Computed values

[BLYP+D3] antimony selenide in Pnma, #62, ultrathin sheet, 1 layer thick: VBM depth below vacuum = 5.18 eV [experiment: Sb2Se3 (orthorhombic, Pbnm setting, Pnma): ionisation energy = 5.13 eV ((100) face, XPS valence band edge and secondary electron cut-off)]